First-principles data

platinum silicide (space group P6$_{3}$/mmc, no. 194), at 12 GPa / LDA / DOS within ~0.2 eV of E$_{F}$: 0.339 states/eV per atom / average v$_{F}$: 9.007 10⁵ m/s / enthalpy difference with respect to the Pnma structure: 181.8 meV atom⁻¹
I$_{6}$K$_{4}$Pb (space group Pbam, no. 55), uniaxially strained by +2% along [001] / PBEsol / computed direct gap E$_{g}$,dir: 2.995 eV
Al4TeSeS2 (space group P3m1), in the Ga4TeSeS2 lattice / PBE0 / computed direct gap E$_{g}$,dir: 2.767 eV
AgGaZr2O6 (space group P4/mmm) / PBE / DOS within ~0.2 eV of E$_{F}$: 0.470 states/eV per atom
CoMn$_{2}$Ni (space group P2/m, no. 10), +2.4% biaxial strain parallel to (001) / MEAM (force field) / energy relative to the unstrained structure: 11.25 meV atom⁻¹ / ⟨σ$_{∥}$⟩ (tension positive): 6.123 GPa
ordered Na$_{0.5}$Li$_{0.5}$S (space group P$\bar{6}$m2, no. 187) / HSE03 (remark: doubtful: it includes the strain energy of another functional's geometry) / E − E(P3m1 order, 50% unlike pairs): 0.182 meV atom⁻¹
Al$_{2}$GaN$_{3}$ (space group Immm, no. 71) / PBE / computed E$_{gap}$: 2.49 eV; vs measured: Al2GaN3 (alloy, P63mc): band gap 4.87 eV (film, optical transmittance and reflectance)
GeNiSiTi (space group Pmn2$_{1}$, no. 31) / MS2 (remark: doubtful: it includes the strain energy of another functional's geometry) / formation energy: -0.37 eV atom⁻¹
ordered Ge$_{0.3}$Si$_{0.7}$ (space group Imm2, no. 44), +3% (001) biaxial strain, out-of-plane dimension fixed / GFN1-xTB (tight binding) / CBM effective mass: 0.37 m_0
vanadium(III) oxychloride, nanosheet, strained +2% along both in-plane axes / r2SCAN / average nearest-neighbor distance ⟨d$_{NN}$⟩: 2.121 Å / distance between the outermost atomic planes: 5.125 Å / minimum first-shell distance around V: 1.988 Å / longest V–neighbour distance in the first coordination sphere: 2.387 Å
cesium nickel chloride (space group P6$_{3}$/mmc, no. 194), uniaxially strained by +2.4% along [0001] / r²SCANh / computed E$_{gap}$: 3.68 eV; vs measured: unstrained CsNiCl3 (P63/mmc): optical gap 3.51 eV (powder, diffuse reflectance)
ordered CuIn$_{0.5}$Ga$_{0.5}$O$_{2}$ (space group P$\bar{3}$m1, no. 164) / vdW-DF-C09 / formation energy: -1.30 eV atom⁻¹